At the HSE level, Hg₂Zn₄TeSSe₄ (C2) shows a density of 6.188 g/cm³, a mean distance to the nearest neighbour of 2.484 Å, a lattice constant a of 5.863 Å, a lattice constant b of 17.77 Å, a lattice constant c of 5.862 Å and a β of the conventional cell of 90.19 °.
According to GGA-PBEsol, In4Ga2P3As3 (P3m1) (at 3 GPa) has a lowest optical phonon at the zone centre (negative if imaginary) of 28.50 cm⁻¹.
At the r²SCAN level, La₆Tl₄AlGa (C2/m) shows a density of states within about 0.4 eV of the Fermi level of 0.705 states/eV per atom, a highest zone-centre vibration of the computed cell of 189.0 cm⁻¹ and an energy of mixing from La3Tl2Ga and La3Tl2Al in the P-3m1 structure of -0.368 meV/atom.
According to GGA-PBEsol, Ta5VPd4 (Cmmm) (remark: doubtful: it relaxed to a cell whose proportions differ from the given one's by over 8%) has a computed band gap of 0.00 eV.
At the r²SCAN level, MgCdZnSe₃ (P6₃mc) shows an electron effective mass of 0.14 m_e.
At the optB88-vdW level, Mg₂Mn₂Ti (I4/mmm) (remark: doubtful: it includes the strain energy of another functional's geometry) shows a formation energy of 0.09 eV/atom.
According to optB86b-vdW, Hf₄SnC₂Se (P-6m2) has a computed band gap of 0.00 eV.
At the GGA-PBEsol level, Rb₃YBr₆ (R-3) shows a volume of 40.1 Å³/atom.
According to GGA-PBEsol, LiSn (P2/m) has a density of states within about 0.4 eV of the Fermi level of 0.290 states/eV per atom.
At the GGA-PBEsol level, PbNb₂GaSb₂ (P-4m2) shows an elastic constant C33 of 258.6 GPa, an elastic constant C44 of 75.69 GPa, a Poisson's ratio (Hill average) of 0.233, a longitudinal speed of sound in a polycrystal of 4.870 km/s, a transverse speed of sound in a polycrystal of 2.875 km/s and an elastic Debye temperature of 346.8 K.
According to rMS-RPBEl, Gd₃As₂Bi (P-3m1) has a density of states within about 0.2 eV of the Fermi level of 0.227 states/eV per atom, a spin polarisation near the Fermi level of 14.69 % and a largest spin moment on one atom of 6.861 μB.
According to GGA-PBEsol, YSc₂In₃Te₆ (C2/m) (remark: without LO-TO splitting) has a highest zone-center phonon of 225 cm-1.
According to HSE, In₅P₂As₃ (Cm) (at a pressure of 3 GPa) has a lowest optical phonon at the zone centre (negative if imaginary) of 50.48 cm⁻¹.
At the HSE level, In₃S₂ (R-3m) (in the unit cell of Sc₃S₂) shows a lowest optical phonon at the zone centre (negative if imaginary) of 80.21 cm⁻¹.
At the HSE level, Sc₂AlN₃ (C2/m) shows a shortest distance from Al to its first shell of neighbours of 2.062 Å and a longest distance from Al to its first shell of neighbours of 2.200 Å.
According to MACE-MPA-0 (machine-learned potential), TiRuRh₂ (P4/mmm) has an elastic constant C44 of 135.1 GPa, a Poisson's ratio (Hill average) of 0.298, a longitudinal speed of sound in a polycrystal of 5.995 km/s, a transverse speed of sound in a polycrystal of 3.213 km/s and an elastic Debye temperature of 439.5 K.
According to HSE, Heusler Co₂MnGa (under biaxial strain of +2% in the (111) plane, other dimensions fixed) has a computed band gap of 0.00 eV. Measurements on unstrained Co2MnGa (L2_1 full Heusler, Fm-3m) find a band gap of 0 eV (metallic, no gap).
At the r²SCAN level, CuYSn (P6₃mc) shows a lowest optical phonon at the zone centre (negative if imaginary) of 101.2 cm⁻¹.
According to BEEF-vdW, double perovskite NaLa₂TaO₆ (sheared by +2.25% between the [010] and [100] axes) has an energy relative to the unstrained cell of 1.156 meV/atom and a shear stress of 1.141 GPa.
At the GGA-PBEsol level, CaMgAu2Sn (I-4m2) (on the lattice of SrMgAu2Sn) shows a lowest optical phonon at the zone centre (negative if imaginary) of 46.11 cm⁻¹.
According to RPA@r2SCAN, V₃Mn (P4/mmm) has a formation energy of -0.17 eV/atom.
According to r2SCANh, In₂SnTeO₈ (Cmmm) has a computed band gap of 2.38 eV.
According to GGA-PBEsol, TiTaMoRh (F-43m) has a bulk modulus of 232 GPa.
According to LDA, MgZn7O8 (P3m1) has a formation energy of -1.93 eV/atom.